| Crystal | Symmetry | System | Method | Remark | Result | lab value |
|---|---|---|---|---|---|---|
| ordered LiTa₀.₅Nb₀.₅O₃ | R3, rhombohedral | -0.8% (0001) biaxial strain | DFT-LDA | doubtful | conduction-band effective mass 1.17 m_0 | - |
| ordered Sc₀.₈Ga₀.₂N | R3̄m, rhombohedral | - | DFT-LDA | - | D_calc 5.024 g cm⁻³; average nearest-neighbour interatomic distance 2.187 Å; unit-cell edge length a 3.117 Å; cell length c 37.68 Å; mean distance d_avg of the 6 nearest atoms from the Ga site 2.144 Å | - |
| NiAs-type SnAu | - | - | PET-OMAD-S (machine-learned potential) | - | cell volume per atom 22.5 Å^3/atom | volume = 22.35 Å³/atom (diffraction) |
| HgBrI | P-4m2 | - | HSE06@PBE | - | computed energy band gap 1.77 eV | HgBrI (alloy, Cmc21): band gap = 2.7 eV (approximate absorption edge from UV-vis diffuse reflectance) |
| alpha-titanium monoxide | C2/m, monoclinic | - | DFT-LDA | - | density of states within about 0.2 eV of the Fermi energy 0.400 states/eV per atom | - |
| ordered Cd₀.₁₂₅Zn₀.₈₇₅Te | R3m, rhombohedral | +1% (0001) biaxial strain | bond-order (force field) | - | E(ε) − E(0) 1.491 meV atom⁻¹; avg. in-plane stress (+ = tension) 0.826 GPa | - |
| ordered Sn₀.₂₅Ge₀.₇₅ | Cm, monoclinic | - | r2SCAN meta-GGA | - | computed energy band gap 0.00 eV | - |
| ordered CuIn₀.₅Al₀.₅O₂ | P3̄m1, trigonal | with the lattice vectors of Cu₂GaAlO₄ | DFT (PBE) | - | lowest zone-centre optic mode frequency (negative when imaginary) 26.69 cm^-1 | - |